Computed values

GaZn2Mo3N [Fd-3m] by r2SCAN meta-GGA => crystal density 9.28 g/cm³, cohesive energy 4.13 eV atom⁻¹, density of states at the Fermi level 0.246 per eV per atom
rhombohedral perovskite AlLaO3, Ag_i by r2SCAN, against HSE06's band edges => E_C − E_D 0.20 eV, energy separation between the deepest defect level and the nearest band edge 1.81 eV
Ba2GeSe [C2/m] by r2SCAN meta-GGA => average volume per atom 37 Å3/atom
PtK2As2 [Cmcm] by r2SCAN meta-GGA => crystal density 4.99 g/cm³, energy relative to competing phases 6 meV/atom, cohesive energy 3.25 eV atom⁻¹
(0001)-oriented GdCaO2 surface [R-3m] by r2SCAN meta-GGA => E_vac − E_F 3.3 eV
MgHgTe2 [R3m] by an optimally tuned hybrid (PBE-based, with a spin-orbit correction) => excess of the minimum direct energy gap over E_g as predicted by the optimally tuned hybrid 0.00 eV
α-Sr2CrO4 [I4/mmm] by r2SCAN meta-GGA => ΔH_f -2.8 eV atom⁻¹
MgLi2GeO4 [Pmn2_1] by HSE06 hybrid DFT => calculated direct gap E_g^dir 5.81 eV [experiment: band gap 5.47 eV (orthorhombic Pmn2_1, powder, 300 K, diffuse reflectance spectroscopy)]